Calculated properties

SnGe5N8 (No. 166) / PET-OMat-S (machine-learned potential) / lowest optical phonon frequency at Γ (imaginary shown as negative) 121.0 1/cm
epsilon-Cu3Sn (No. 59), -2.4% equibiaxial strain in (001) / PBE / density of states N(E) averaged over approximately E_F ± 0.2 eV 0.262 states/eV per atom
D03 Fe3Ga (Fm-3m) / PBEsol / volume 11.4 Å³/atom [measured: Fe3Ga (Pm-3m): volume = 12.45 Å³/atom (diffraction)]
HfTi3Si2Ge2 (Pmm2) / PBE / unit-cell parameter a 3.740 angstrom / unit-cell parameter b 7.547 angstrom / c lattice constant 4.621 angstrom / D_calc 6.664 g/cc / average distance from each atom to its closest neighbor 2.645 angstrom
Hf2ZrTiO8 (No. 111), -1.5% equibiaxial strain in (001) / PET-OMat-S (machine-learned potential) / volume 10.8 Å³/atom
Sn2Si3CGe4 (No. 160), 4 GPa / PBEsol / density of states N(E) averaged over approximately E_F ± 0.2 eV 0.159 states/eV per atom
LuYAu2Bi4 (No. 99) / PBE / ΔH_f -0.45 eV atom⁻¹
Ni2Co3AgAl6 (P-3m1) / PET-OMat-S (machine-learned potential) / volume 12.6 Å³/atom
Zr3Al3C5 (No. 194), 4.5 GPa / r²SCAN / unit-cell parameter a 3.326 angstrom / c lattice constant 27.41 angstrom / D_calc 5.243 g/cc / average distance from each atom to its closest neighbor 2.128 angstrom / min. Zr–1NN distance 2.291 angstrom / distance from zirconium to the furthest atom in its first coordination sphere 2.475 angstrom [measured: Zr3Al3C5 (P63/mmc) at ambient pressure: a = 3.347, c = 27.642 Å (powder, X-ray diffraction), density = 5.02 g/cm³ (ceramic)]
Si2CGe (No. 156), uniaxial strain ε = +2.4% along [11-20] / GFN1-xTB (tight binding) / volume 16.8 Å³/atom
GeSi3O8 (C2/m) / PBEsol / low-frequency dielectric constant 11.5
CaCoNiAs2 (No. 119), +1% equibiaxial strain in (110) / MACE-MPA-0 (machine-learned potential) / strain energy per atom 0.882 meV atom⁻¹ / ⟨σ_∥⟩ (tension positive) 0.819 GPa
manganese aluminum (MnAl) (No. 221) / PBE / volume 12.8 Å³/atom
MgZnO2 (No. 8), +2% equibiaxial strain in (010) / HSE06@PBE / theoretical energy gap 3.42 eV [measured: Mg0.5Zn0.5O (alloy): band gap = 4.5 eV (film)]
MoCoSi (No. 189), uniaxial strain ε = +1.5% along [11-20] / PBE / average strain perpendicular to the loading direction -0.465 %
CdNdPd (No. 189) / PBEsol / ΔH_f -0.63 eV atom⁻¹
GaAlNSb (P3m1), on the lattice of GaAlNAs / LAK / density of states N(E) averaged over approximately E_F ± 0.2 eV 0.283 states/eV per atom / average Fermi velocity 5.241 10⁵ m/s
InFeO3 (No. 148) / PBE (remark: doubtful) / electron effective mass 2.48 mₑ
YScV2O6 (P-3m1), no spin / PBE / unit-cell parameter a 3.350 angstrom / c lattice constant 12.20 angstrom / D_calc 4.646 g/cc / average distance from each atom to its closest neighbor 2.013 angstrom
WMoS3Se (P3m1), +2% biaxial strain in the (0001) plane / GFN1-xTB (tight binding) / harmonic mean of the directional hole effective masses 0.596 mₑ / strain energy per atom 8.702 meV atom⁻¹ / ⟨σ_∥⟩ (tension positive) 3.799 GPa
CsCl-type SiRu (No. 221) / PBEsol / bulk elastic modulus 270 GPa
zinc blende cadmium selenide / PBEsol / theoretical minimum vertical band gap 0.444 eV [measured: band gap = 1.7 eV (sphalerite, 300 K, direct)]
GaAlAs2 (No. 156) / PBE / theoretical minimum vertical band gap 0.768 eV
NaLiHg (P-6m2) / RPBE / θ_D from elastic constants 144.5 K